First-principles data

Q: What does HSE12 give for C14H8Se2 (space group P21/c) (cell parameters taken from C14H8S2)?
A: The calculated minimum direct energy gap is 3.258 eV and the harmonic average of the effective mass of holes over crystal directions is 3.615 m_e.

Q: What does PBEsol+DMFT give for SmNiSi (space group I41md)?
A: The maximum long-time d-shell magnetic moment in the paramagnetic phase is 0.062 Bohr magnetons, the maximum equal-time d-shell moment is 1.003 Bohr magnetons and the QP mass enhancement is 1.116.

Task: estimate the r2SCAN result for Pb3Ge2Sn (space group I-4m2) ((001) in-plane biaxial strain of -2.25%).
Answer: DOS within ~0.2 eV of EF 0.244 states/eV per atom, E_strain 5.748 meV atom⁻¹ and avg. in-plane stress (+ = tension) -1.062 GPa

Q: What does LDA give for GeCl3F3Si (space group C2/m) (at 1 GPa)?
A: The electron effective mass m* is 0.95 m_e.

Q: What does HSE06 give for NiAu3InBi (space group P3m1) (remark: doubtful: it includes the strain energy of another functional's geometry)?
A: The ΔEf is 0.06 eV atom⁻¹.

Q: What does r2SCAN give for orthorhombic NiGe (space group Pnma)?
A: The DOS within ~0.2 eV of EF is 0.302 states/eV per atom.

Q: What does PBEsol give for orthorhombic LaTaO4 (ε = +3% along [100], all other strain components zero) (remark: doubtful)?
A: The harmonic average of the effective mass of holes over crystal directions is 2.532 m_e.

Q: What does MACE-MPA-0 (machine-learned potential) give for Sn2In2Te5 (space group P-3m1) (P-3m1 ordering, 0% unlike pairs) (remark: doubtful: it includes the strain energy of another functional's geometry)?
A: The ΔEf is -0.29 eV atom⁻¹.

Task: estimate the HSE06+D3(BJ) result for C10H20MgO12 (space group P-1).
Answer: V/N 8.5 Å³/atom
Measurements on it find a volume of 8.84 Å³/atom (296 K, diffraction).

Task: estimate the r2SCAN result for HfTaV2O8 (space group C2/m).
Answer: crystal density 7.359 g/cm³, mean nearest-neighbor separation 1.979 angstrom, a-axis length 9.257 angstrom, unit-cell edge length b 6.206 angstrom, unit cell dimension c 4.630 angstrom and lattice angle β of the conventional cell 90.06 deg

Q: What does optB88-vdW give for Hf3Cu (space group Pm-3m)?
A: The ΔEf is 0.07 eV atom⁻¹.

Task: estimate the r2SCAN result for As3N5 (space group C2/c) (at 5 GPa).
Answer: V/N 14.5 Å³/atom

Task: estimate the PBEsol result for SnSi5C6 (space group R3).
Answer: V/N 11.2 Å³/atom

Task: estimate the optB88-vdW result for AgPd2Zn (space group P4/mmm) (started as P4/mmm).
Answer: aggregate shear-wave velocity VS 1.975 km/s and θD from the mean sound velocity 264.8 K

Q: What does evGW0@r2SCAN give for BaSrLaNbO6 (space group Cm)?
A: The strong-absorption onset (α = 10 μm⁻¹) is 5.698 eV, the optical reflectivity at a wavelength of 589 nm is 11.71 %, the 589 nm refractive index is 2.041, the optical extinction coefficient at a wavelength of 589 nm is 0.000, the 193 nm refractive index is 2.895 and the optical extinction coefficient at a wavelength of 193 nm is 1.182.

Task: estimate the r2SCAN+rVV10 result for Sn2GeZnSe4 (space group Pm).
Answer: electron effective mass m* 0.41 m_e

Q: What does MACE-MPA-0 (machine-learned potential) give for V2Cr3Fe (space group R-3m)?
A: The Voigt–Reuss–Hill shear modulus is 70.72 GPa, the Young's modulus (Voigt–Reuss–Hill average) is 188.7 GPa, the elastic constant C11 is 296.2 GPa, the elastic constant C12 is 167.3 GPa, the elastic constant C13 is 124.8 GPa and the elastic constant C33 is 284.1 GPa.

Q: What does r2SCAN+SOC give for Pt5Al3 (space group Cmmm)?
A: The V/N is 14.5 Å³/atom.

Task: estimate the PBEsol result for Zr2Cr2AlC3 (space group P63/mmc).
Answer: DOS within ~0.4 eV of EF 0.505 states/eV per atom, spin polarization around the Fermi energy 34.28 % and highest spin moment of any atom 1.668 Bohr magnetons

Q: What does PBEsol give for SrCaTeO5 (space group P1) (remark: doubtful)?
A: The harmonic average of the effective mass of holes over crystal directions is 3.257 m_e.

Task: estimate the HISS result for Li4FeN2 (space group Immm) (remark: doubtful: this method may have relaxed the cell to another structure than the given one).
Answer: magnetization M 0.34 μB per atom

Task: estimate the HSE06 result for La2FeTe (space group R-3m).
Answer: elastic constant C13 35.56 GPa, elastic constant C33 72.42 GPa, elastic constant C44 31.44 GPa, highest spin moment of any atom 2.611 Bohr magnetons, Poisson's ratio from the Hill-averaged bulk and shear moduli 0.307 and longitudinal wave speed cL in a polycrystal 3.443 km/s

Q: What does r2SCAN give for Sc2AlB2N5 (space group R3m) (at 1.5 GPa)?
A: The DOS within ~0.2 eV of EF is 0.407 states/eV per atom.

Task: estimate the PET-OMat-S (machine-learned potential) result for NbRuCo2 (space group Amm2).
Answer: ΔEf -0.12 eV atom⁻¹

Q: What does PBEsol give for SrLu2HfO6 (space group R-3) (on the lattice of SrLa2HfO6)?
A: The electron effective mass m* is 0.42 m_e.

Task: estimate the r2SCAN result for Ti6O (space group P-31c) (+2% (0001) biaxial strain, out-of-plane dimension fixed).
Answer: calculated band gap Eg 0.00 eV

Task: estimate the PET-OMat-S (machine-learned potential) result for V2Mo2O7 (space group C2/m) (remark: doubtful: it relaxed to a cell whose proportions differ from the given one's by over 8%).
Answer: lowest zone-center optical phonon frequency (negative if imaginary) -54.01 cm-1

Q: What does GAM give for ordered Ga0.25Al0.75P (space group Pmm2)?
A: The V/N is 20.5 Å³/atom.

Task: estimate the HSE06 result for Li3VSSe3 (space group R3m) (remark: doubtful).
Answer: harmonic average of the effective mass of holes over crystal directions 1.518 m_e

Task: estimate the SevenNet-l3i5 (machine-learned potential) result for TaNbCN (space group C2).
Answer: V/N 11.2 Å³/atom

Task: estimate the r2SCAN result for Li2NbVSe4 (space group P-6m2).
Answer: ΔEf -1.15 eV atom⁻¹

Task: estimate the LDA result for C2H10N2S5 (space group P21212).
Answer: calculated minimum direct energy gap 1.145 eV